Relaxed structures from a DFT study of Y on C's site in Si2CN4 (Aea2)

They can include metastable forms and reference structures, such as a clean host or a free molecule. Learned potentials proposed many of the starting structures, and made any amorphous part.

A periodic cell (C11N48Si24Y, charge +2, atomic moments summing to 0.6 μB), relaxed in r2SCAN:
84
Lattice="10.9346 0 0 5.4673 -6.963 -7.2743 5.4673 6.963 -7.2743" pbc="T T T"
C 16.43 -0.045 -14.285
N 13.804 -1.232 -11.915
C 13.697 -0.037 -11.832
C 19.111 0.035 -11.782
N 18.948 1.226 -11.838
N 19.267 -1.158 -11.66
N 13.598 1.158 -11.69
Si 7.627 -4.221 -9.682
Si 13.123 -4.07 -9.666
Si 8.81 4.062 -9.661
Si 14.204 4.151 -9.686
Si 10.358 -2.86 -9.629
Si 15.874 -2.769 -9.638
Si 11.534 2.729 -9.638
Si 16.916 2.883 -9.64
N 16.373 -1.173 -9.353
C 16.414 0.044 -9.387
N 11.267 1.089 -9.351
N 16.459 1.256 -9.37
N 10.642 -1.24 -9.26
C 10.952 -0.075 -9.34
N 16.972 -3.995 -8.93
N 11.6 -3.839 -8.918
N 8.841 -3.328 -8.893
N 14.335 -3.095 -8.913
N 7.521 3.197 -8.914
N 13.045 3.187 -8.892
N 10.295 3.676 -8.904
N 15.764 4.02 -8.928
N 16.269 6.404 -7.51
Si 5.926 -4.48 -7.182
Si 11.451 -4.173 -7.232
Si 8.63 -2.913 -7.228
Si 14.219 -2.799 -7.211
Si 7.651 2.81 -7.235
Si 13.269 2.881 -7.208
Si 10.448 4.086 -7.244
Si 15.936 4.507 -7.24
N 5.531 -6.244 -7.06
N 11.154 -5.815 -6.975
N 8.207 -1.277 -6.994
C 8.021 -0.076 -7.026
N 7.822 1.122 -7.008
N 10.781 5.726 -7.008
N 14.027 -1.134 -6.909
C 13.871 0.068 -6.935
N 13.731 1.273 -6.893
N 7.463 -3.999 -6.499
N 12.942 -3.712 -6.482
N 15.695 -3.399 -6.477
N 10.183 -3.231 -6.508
N 11.705 3.163 -6.492
N 6.182 3.429 -6.492
N 8.953 3.664 -6.48
N 14.405 4.024 -6.497
Si 10.379 -2.863 -4.853
Si 5.973 2.861 -4.852
Si 7.678 -4.232 -4.793
Si 13.137 -4.108 -4.813
Si 4.986 -2.87 -4.83
Si 11.486 2.864 -4.832
Si 8.74 4.111 -4.831
Si 14.206 4.222 -4.781
N 5.409 -1.221 -4.707
N 10.737 -1.172 -4.668
C 5.501 -0.011 -4.74
C 10.902 0.016 -4.728
N 5.602 1.198 -4.726
N 11.025 1.215 -4.499
N 3.449 -3.161 -4.07
N 8.877 -3.175 -4.082
N 7.505 3.157 -4.074
N 12.998 3.162 -4.071
N 6.177 -3.845 -4.038
N 11.623 -3.729 -4.049
N 4.77 3.796 -4.04
N 10.259 3.792 -4.043
N 8.286 -1.137 -2.269
C 2.716 -0.094 -2.18
C 8.115 0.048 -2.217
N 2.167 1.012 -2.221
N 3.119 -1.21 -2.09
Y 10.686 0.612 -2.084
N 8.264 1.267 -2.111

A periodic cell (C11N48Si24Y, atomic moments summing to 0.7 μB), relaxed in r2SCAN:
84
Lattice="10.9346 0 0 5.4673 -6.963 -7.2743 5.4673 6.963 -7.2743" pbc="T T T"
C 10.935 0.006 -14.392
C 16.408 -0.007 -14.37
N 13.612 -1.206 -11.936
N 19.273 -1.201 -11.874
C 13.582 -0.001 -11.925
C 19.232 0.003 -11.922
N 13.526 1.202 -11.864
N 19.216 1.209 -11.919
N 15.741 -2.954 -11.409
N 17.074 2.941 -11.405
Si 7.624 -4.122 -9.745
Si 13.094 -4.144 -9.713
Si 10.375 -2.806 -9.713
Si 15.825 -2.763 -9.714
Si 11.507 2.816 -9.714
Si 16.988 2.752 -9.71
Si 8.783 4.141 -9.708
Si 14.26 4.126 -9.748
C 10.94 0.005 -9.463
N 10.629 -1.16 -9.437
N 11.25 1.17 -9.438
N 16.024 -1.147 -9.274
C 16.4 -0.003 -9.312
N 16.773 1.141 -9.264
N 11.608 -3.739 -8.959
N 17.069 -3.719 -8.97
N 8.884 -3.258 -8.958
N 14.35 -3.264 -8.953
N 7.533 3.246 -8.953
N 12.999 3.266 -8.958
N 10.274 3.746 -8.957
N 15.751 3.724 -8.973
Si 5.979 -4.094 -7.297
Si 11.44 -4.135 -7.284
Si 8.73 -2.83 -7.283
Si 14.163 -2.829 -7.288
Si 7.712 2.824 -7.285
Si 13.154 2.825 -7.284
Si 10.443 4.124 -7.277
Si 15.899 4.102 -7.3
N 5.549 -5.751 -7.16
N 16.322 5.763 -7.176
N 11.02 -5.766 -7.091
N 8.3 -1.206 -7.088
N 13.749 -1.207 -7.086
C 8.213 -0.002 -7.092
C 13.662 -0.003 -7.108
N 8.099 1.199 -7.063
N 13.598 1.203 -7.098
N 10.862 5.752 -7.063
N 7.498 -3.803 -6.546
N 12.967 -3.817 -6.536
N 10.238 -3.169 -6.533
N 15.69 -3.162 -6.531
N 11.642 3.149 -6.532
N 6.189 3.179 -6.531
N 8.914 3.805 -6.536
N 14.383 3.803 -6.547
Si 13.156 -4.18 -4.86
Si 7.683 -4.139 -4.867
Si 4.933 -2.811 -4.856
Si 6.007 2.822 -4.859
Si 14.193 4.14 -4.867
Si 8.726 4.177 -4.864
Si 10.497 -2.819 -4.841
Si 11.385 2.798 -4.835
N 5.343 -1.193 -4.583
C 5.464 0.006 -4.627
N 5.585 1.206 -4.598
N 11.202 -1.395 -4.377
N 10.707 1.369 -4.353
N 6.156 -3.789 -4.12
N 8.908 -3.179 -4.138
N 3.408 -3.143 -4.111
N 7.534 3.147 -4.114
N 12.973 3.177 -4.136
N 4.788 3.804 -4.121
Y 10.96 -0.019 -2.865
N 8.704 -1.112 -2.247
C 2.768 0.006 -2.192
C 8.181 -0.005 -2.207
N 2.262 1.119 -2.236
N 3.104 -1.142 -2.107
N 7.814 1.134 -2.123

A periodic cell (C11N48Si24Y, atomic moments summing to 0.7 μB), relaxed in r2SCAN:
84
Lattice="10.9346 0 0 5.4673 -6.963 -7.2743 5.4673 6.963 -7.2743" pbc="T T T"
C 10.969 -0.006 -14.316
C 16.382 0.005 -14.331
N 19.217 -1.212 -12.009
C 19.136 -0.006 -11.967
N 19.055 1.199 -12.026
N 13.755 -1.197 -11.941
C 13.676 0.007 -11.946
N 13.596 1.211 -11.913
Si 7.667 -4.152 -9.705
Si 13.23 -4.144 -9.691
Si 10.416 -2.824 -9.716
Si 15.89 -2.783 -9.71
Si 11.46 2.786 -9.713
Si 16.927 2.822 -9.717
Si 8.741 4.141 -9.708
Si 14.119 4.165 -9.685
N 16.482 -1.209 -9.493
C 10.848 0.001 -9.5
C 16.497 -0.003 -9.496
N 10.877 1.207 -9.511
N 10.792 -1.202 -9.439
N 16.539 1.201 -9.448
N 11.641 -3.784 -8.988
N 17.076 -3.82 -8.96
N 8.89 -3.173 -8.969
N 14.34 -2.941 -8.98
N 13.007 2.955 -8.984
N 7.522 3.159 -8.97
N 10.268 3.817 -8.964
N 15.707 3.786 -8.986
Si 6.049 -4.14 -7.283
Si 11.526 -4.127 -7.323
Si 8.774 -2.815 -7.289
Si 14.254 -2.752 -7.285
Si 7.641 2.806 -7.288
Si 13.091 2.763 -7.289
Si 10.361 4.144 -7.288
Si 15.825 4.122 -7.32
N 11.438 -5.852 -7.097
N 15.929 5.844 -7.085
N 5.838 -5.82 -6.956
N 8.517 -1.17 -7.013
C 8.207 -0.004 -7.038
N 7.896 1.161 -7.012
N 10.548 5.829 -6.973
C 13.667 0.003 -6.886
N 14.04 -1.141 -6.838
N 13.292 1.147 -6.849
N 7.54 -3.745 -6.532
N 13.017 -3.724 -6.549
N 10.265 -3.266 -6.534
N 15.734 -3.246 -6.528
N 6.15 3.258 -6.533
N 11.616 3.263 -6.529
N 8.875 3.738 -6.534
N 14.335 3.719 -6.545
Si 7.71 -4.124 -4.853
Si 13.165 -4.103 -4.875
Si 4.979 -2.824 -4.86
Si 10.421 -2.825 -4.86
Si 5.996 2.83 -4.858
Si 11.429 2.828 -4.863
Si 8.706 4.135 -4.859
Si 14.18 4.093 -4.872
N 10.866 -1.204 -4.675
C 5.48 0.002 -4.667
C 10.929 0.002 -4.683
N 5.567 1.206 -4.663
N 11.017 1.206 -4.661
N 5.366 -1.199 -4.638
N 6.181 -3.805 -4.112
N 11.649 -3.803 -4.122
N 3.456 -3.179 -4.106
N 8.909 -3.149 -4.107
N 7.503 3.171 -4.108
N 12.956 3.163 -4.106
N 4.764 3.803 -4.122
N 10.234 3.816 -4.111
N 2.851 -1.206 -2.173
C 2.731 -0.006 -2.201
N 2.609 1.193 -2.157
N 8.468 1.395 -1.953
N 7.974 -1.368 -1.929
Y 8.227 0.02 -0.44
